{"formula": "NaCa2AsO", "sg": "P4/mmm", "xc": "mBEEF", "calculated direct gap E_g,dir [eV]": 1.491}
{"formula": "CdY2PbO6", "sg": "R3, no. 146", "xc": "DFT-r2SCAN", "remark": "doubtful", "harmonic average of the effective mass of holes over crystal directions [mₑ]": 2.567}
{"formula": "CsTl2BiF6", "sg": "R3", "xc": "PET-MAD-S 1.6 (machine-learned potential)", "remark": "without LO-TO splitting", "ω_max(Γ) [cm^-1]": 444}
{"formula": "Zr2Ti2AsSb", "sg": "I4mm", "xc": "PET-OMAD-S (machine-learned potential)", "bulk elastic modulus [GPa]": 120}
{"formula": "In2AlP2As", "sg": "P3m1", "case": "+1% biaxial strain in the (0001) plane, other dimensions held", "xc": "DFT-PBEsol", "elastic strain energy [meV atom⁻¹]": 2.475, "average in-plane stress (tensile positive) [GPa]": 1.593}
{"formula": "Lu2SbTe", "sg": "R3m, no. 160", "xc": "PET-MAD-S 1.6 (machine-learned potential)", "ΔE_f [eV per atom]": -1.27}
{"formula": "BaLiIn3", "sg": "I-4m2, no. 119", "xc": "DFT-r2SCAN", "single-crystal elastic constant C33 [GPa]": 64.47, "single-crystal elastic constant C44 [GPa]": 26.55, "VRH Poisson's ratio": 0.216, "longitudinal sound speed in the polycrystalline material [km s⁻¹]": 3.487, "shear sound speed (polycrystalline) [km s⁻¹]": 2.099, "Debye temperature from elastic constants [K]": 225.1}
{"formula": "LaCaNi4In2", "sg": "P-6m2", "xc": "DFT-PBEsol", "calculated energy band gap [eV]": 0.00}
{"formula": "CdHg3S4", "sg": "R3m, no. 160", "case": "external pressure of 0.5 GPa", "xc": "DFT-r2SCAN", "V/N [Å³ per atom]": 25.7}
{"formula": "Cr3Si-type V3Ge", "case": "-2.4% axial strain in the [110] direction", "xc": "HISS", "V/N [Å³ per atom]": 12.9, "observed": "unstrained V3Ge (Pm-3n): volume = 13.61 Å³/atom (diffraction)"}
{"formula": "CuHg2BS4", "sg": "I-4", "case": "+1.5% uniaxial strain along [100], other dimensions held", "xc": "r2SCAN+SOC", "calculated direct gap E_g,dir [eV]": 0.342}
{"formula": "LuIn2Al", "sg": "P4/mmm, no. 123", "xc": "rVV10", "DOS within ~0.2 eV of E_F [states/eV per atom]": 0.440}
{"formula": "Cu2InMnSe4", "sg": "I-42m", "xc": "r2SCAN+rVV10", "DOS within ~0.2 eV of E_F [states/eV per atom]": 0.361, "DOS spin polarization near E_F [%]": 94.85, "maximum atom-resolved spin moment [μB]": 4.204}
{"formula": "Mg2ScPb", "sg": "P4/mmm", "case": "on the lattice of Mg2ScSn", "xc": "DFT (LDA)", "calculated energy band gap [eV]": 0.00}
{"formula": "Mg5CdS6", "sg": "C2/m, no. 12", "xc": "DFT-PBEsol", "remark": "without LO-TO splitting", "ω_max(Γ) [cm^-1]": 333}
{"formula": "Zr3Ir2PdAl3", "sg": "P-62m, no. 189", "xc": "DFT (LDA)", "V/N [Å³ per atom]": 16.7}
{"formula": "Sn3SeTe2", "sg": "Immm, no. 71", "case": "with the lattice vectors of Pb3SeTe2", "xc": "DFT-HSE06", "calculated direct gap E_g,dir [eV]": 0.260}
{"formula": "Ca2Pt2Ga", "sg": "C2/m", "xc": "HISS", "calculated energy band gap [eV]": 0.00}
{"formula": "Ga2B2P3Sb", "sg": "R3m, no. 160", "xc": "DFT-r2SCAN", "harmonic average of the effective mass of holes over crystal directions [mₑ]": 0.234}
{"formula": "Zr6Cr3Ir2Pt", "sg": "Cmmm, no. 65", "xc": "DFT-PBEsol", "remark": "doubtful: it relaxed to a cell whose proportions differ from the given one's by over 8%", "ΔE_f [eV per atom]": -0.39}
{"formula": "h-magnesium oxide", "xc": "r2SCAN0", "calculated direct gap E_g,dir [eV]": 6.192, "observed": "MgO (rocksalt, Fm-3m): band gap = 7.5 eV (approximate value)"}
{"formula": "ZrGaAl", "sg": "P4/nmm", "xc": "DFT-r2SCAN", "V/N [Å³ per atom]": 17.8}
{"formula": "VFeCoGa", "sg": "F-43m, no. 216", "xc": "DFT-PBEsol", "lowest optical phonon frequency at Γ (imaginary shown as negative) [cm^-1]": 213.8}
{"formula": "In4Ga3AlAs8", "sg": "P-4m2, no. 115", "xc": "DFT-r2SCAN", "density [g/cc]": 5.267, "average nearest-neighbor distance ⟨d_NN⟩ [Å]": 2.516, "lattice constant a [Å]": 4.156, "length of lattice vector c [Å]": 23.63, "mean distance between the arsenic site and the 4 closest atoms [Å]": 2.551}
{"formula": "YClBr2", "sg": "C2/m, no. 12", "case": "ε_biax = +2.25% in the (001) plane, all other strains zero", "xc": "rVV10", "calculated energy band gap [eV]": 3.69}
{"formula": "Au2InGaO4", "sg": "Pmma", "xc": "DFT-r2SCAN", "remark": "without LO-TO splitting", "ω_max(Γ) [cm^-1]": 690}
{"formula": "AlYPd2", "sg": "P4/mmm, no. 123", "xc": "DFT-HSE06", "ΔE_f [eV per atom]": -0.96}
{"formula": "LaPtGe3", "sg": "I4mm, no. 107", "case": "[001] axis strained by +3%, remaining dimensions unchanged", "xc": "DFT-HSE06", "DOS within ~0.2 eV of E_F [states/eV per atom]": 0.188, "elastic strain energy [meV atom⁻¹]": 8.634, "uniaxial stress (tension positive) [GPa]": 4.465}
{"formula": "Mg2Y", "sg": "Fd-3m, no. 227", "xc": "DFT-HSE06", "lowest optical phonon frequency at Γ (imaginary shown as negative) [cm^-1]": 98.23}
{"formula": "InGa2Al3As4Sb2", "sg": "Cm, no. 8", "case": "+3% axial strain in the [100] direction", "xc": "DFT-r2SCAN", "lattice constant a [Å]": 15.97, "unit-cell parameter b [Å]": 4.148, "length of lattice vector c [Å]": 9.857, "density [g/cc]": 4.648, "average nearest-neighbor distance ⟨d_NN⟩ [Å]": 2.525, "minimum distance from Sb to its nearest neighbors [Å]": 2.598}
{"formula": "ε-Bi2O3", "sg": "Pccn", "case": "+3% biaxial strain in the (100) plane, other dimensions held", "xc": "DFT-r2SCAN", "average nearest-neighbor distance ⟨d_NN⟩ [Å]": 2.115, "minimum distance from Bi to its nearest neighbors [Å]": 2.098, "longest Bi bond length in the first coordination shell [Å]": 2.677}
{"formula": "Ti2Ru", "sg": "I4/mmm", "xc": "DFT-r2SCAN", "(ρλ)_c [10⁻¹⁶ Ω m²]": 20.47, "structural energy difference relative to the P4/mmm form [meV atom⁻¹]": -10.70}